Computed values

Hf₃PbC₂Bi in P2/m by r2SCAN → bulk elastic modulus 59 GPa
Cu₉O₂ in P4̄m2 by r2SCAN (remark: the magnetic order is undecided) → net spin moment 0.03 Bohr magnetons per atom
alpha-Hg in R-3m, no spin by r2SCAN+rVV10 → volume per atom 24.9 Å3/atom [measured: Hg (R-3m): volume = 23.35 Å³/atom (diffraction)]
Si₃As in P3̄m1 by r2SCAN+rVV10 → net spin moment 0.00 Bohr magnetons per atom
Ge₂TeO₆ in P31m by r2SCAN+D4 → calculated density 6.22 g/cm3, energy above the convex hull of competing phases 106 meV/atom
ordered Zr₂Se₀.₅S₀.₅ in P4mm by r2SCAN → bulk elastic modulus 99 GPa
Tl₃Y₃WO₁₂ in R3 by r2SCAN → net spin moment 0.00 Bohr magnetons per atom
Ba3PtZrSe2S4 in P21/c by r2SCAN → volume per atom 27.7 Å3/atom
CaHgO₂ in R3̄m, face: (0 0 1) by r2SCAN, with faces that a learned potential relaxed and DFT didn't → formation energy of a 5 nm nanoparticle from MLIP-relaxed slabs (no DFT relaxation) -1.825 eV/atom
Na₄Pt₃Bi₂ in P6̄2m by r2SCAN → calculated density 8.91 g/cm3, energy above the convex hull of competing phases 116 meV/atom, cohesive energy 3.22 eV/atom, electronic density of states at the Fermi level N(EF) 0.41 per eV per atom
YNi3 in P-4m2 by r2SCAN → G 49 GPa, elastic modulus 131 GPa
Tl₃InTiGeO₁₀ in P2₁/m by HSE06 → theoretical smallest valence-to-conduction band separation at the same k-point 1.88 eV, calculated density 8.57 g/cm3
RbSi₂P₃ in C2/c by HSE06 → theoretical band gap 1.67 eV
Ti₆Al₂Sn₂N₃ in R3̄m by r2SCAN → heat of formation -1.09 eV/atom
ZrNbCAs in P6̄m2 by r2SCAN → calculated density 7.36 g/cm3, energy above the convex hull of competing phases 31 meV/atom, cohesive energy 6.61 eV/atom, electronic density of states at the Fermi level N(EF) 0.21 per eV per atom
CaPb2Bi2 in R-3m by PBEsol → G 17 GPa, elastic modulus 44 GPa